Simulation summary

r2SCAN+U run on VCsF3 (No. 186) finished: density = 4.78 g/cm^3, decomposition energy (negative if stable) = -16 meV/atom
r2SCAN+U run on VZn3O5 (No. 29) finished: E_form = -1.95 eV/atom
r2SCAN meta-GGA run on Ir2FeB (No. 187) finished: density = 15.53 g/cm^3, decomposition energy (negative if stable) = 66 meV/atom, E_coh = 6.45 eV/atom, N(EF) = 0.37 per eV per atom
r2SCAN meta-GGA run on parkerite-type Bi2Ni3S2 finished: total magnetic moment per atom = 0.00 Bohr magnetons per atom
r2SCAN+rVV10 run on ZnNi2As2 (No. 160) finished: volume per atom = 14.7 A^3/atom
r2SCAN meta-GGA run on Sn2HgFe (No. 164) finished: density = 8.98 g/cm^3, decomposition energy (negative if stable) = 190 meV/atom, E_coh = 2.72 eV/atom, N(EF) = 0.55 per eV per atom
r2SCAN+U+rVV10 run on Mn2HfSi2O9 (Cm) finished: volume per atom = 11.8 A^3/atom
r2SCAN+rVV10 run on CrGa3Te6 (No. 12) (remark: the magnetic order is undecided) finished: site magnetic moment (max.) = 3.19 μ_B, μ0M = 0.12 T, ferromagnetic stabilization energy relative to the lowest competing magnetic order = 0.0 meV per magnetic atom
diffusion Monte Carlo on cohesion (with LDA's fixed nodes) run on r-BS finished: DMC atomization energy per atom = 5.00 eV/atom
HSE06 hybrid DFT run on Tc2SrBaO6 (No. 123) finished: E_form = -2.27 eV/atom
r2SCAN meta-GGA run on In5C3 (No. 2) finished: total magnetic moment per atom = 0.00 Bohr magnetons per atom
PBEsol+DMFT at 600 K with a fixed double counting run on PdLaSb3 (No. 57) finished: DMFT magnetic-ion character of the band-edge states (lesser of the two edge values, 0 if there is no gap or a broad band defines it) = 0.00 %
r2SCAN meta-GGA run on Cs5GeO3N2H3 (No. 1) finished: shear modulus μ = 6 GPa, Young's modulus = 15 GPa
r2SCAN+U run on Fe2Ca3Si4O14 (No. 15) finished: shear modulus μ = 43 GPa, Young's modulus = 113 GPa
r2SCAN+U+rVV10 run on CoWO7Se (No. 2) finished: E_form = -1.36 eV/atom
r2SCAN meta-GGA run on V3BN4 (No. 186) finished: shear modulus μ = 241 GPa, Young's modulus = 585 GPa
r2SCAN+U run on VFeO4 (No. 113) finished: volume per atom = 10.0 A^3/atom; vs observed: VFeO4 (Cmcm): volume 11.86 Å³/atom (diffraction)
GGA-PBEsol run on TiMn2 (P63/mmc) finished: shear modulus μ = 68 GPa, Young's modulus = 185 GPa; vs observed: Young's modulus 217 GPa (micro-indentation at room temperature)
r2SCAN meta-GGA run on SrCa2LaNiFeNb2O12 (Cc) finished: density = 5.41 g/cm^3, decomposition energy (negative if stable) = 31 meV/atom, E_coh = 6.19 eV/atom
r2SCAN meta-GGA run on Zn2ZrO4 (P4122) finished: density = 5.74 g/cm^3, decomposition energy (negative if stable) = 92 meV/atom, E_coh = 5.30 eV/atom
r2SCAN meta-GGA run on MnIr4Ga (P-3m1) finished: site magnetic moment (max.) = 3.41 μ_B, μ0M = 0.00 T, Fermi-level spin polarization magnitude = 0.00 %, ferromagnetic stabilization energy relative to the lowest competing magnetic order = -208 meV per magnetic atom
r2SCAN meta-GGA run on AgCo2Zr (No. 225) finished: total magnetic moment per atom = 0.00 Bohr magnetons per atom
r2SCAN meta-GGA run on Y2Ti3B2 (P2/c) finished: site magnetic moment (max.) = 0.99 μ_B, μ0M = 0.01 T, Fermi-level spin polarization magnitude = 7 %
r2SCAN+rVV10 run on CrXeF6 (No. 14) finished: site magnetic moment (max.) = 1.54 μ_B, μ0M = 0.00 T, ferromagnetic stabilization energy relative to the lowest competing magnetic order = -3 meV per magnetic atom
r2SCAN+U run on TiInO3 (No. 2) finished: E_form = -2.51 eV/atom
r2SCAN+rVV10 run on BeSi2Sb2 (No. 82) finished: E_form = 0.07 eV/atom
r2SCAN meta-GGA run on ScY2O3N (No. 160) finished: computed E_gap = 2.80 eV
r2SCAN meta-GGA run on HfGaN2 (No. 166) finished: total magnetic moment per atom = 0.00 Bohr magnetons per atom
HSE06, with r2SCAN's spin-orbit correction run on GaSc2Sr2BaLiAs2O5 (No. 74) finished: computed absorber band gap in the cell = 2.05 eV
r2SCAN+rVV10 run on W3Se6S4 (No. 5) finished: density = 6.35 g/cm^3, decomposition energy (negative if stable) = 26 meV/atom, E_coh = 4.67 eV/atom
HSE06 hybrid DFT run on TiBaN2 (No. 129) finished: computed Eg^dir = 1.99 eV
r2SCAN meta-GGA run on Co2Mn3Si (No. 227) finished: site magnetic moment (max.) = 3.59 μ_B, μ0M = 0.06 T, Fermi-level spin polarization magnitude = 6 %, ferromagnetic stabilization energy relative to the lowest competing magnetic order = -91 meV per magnetic atom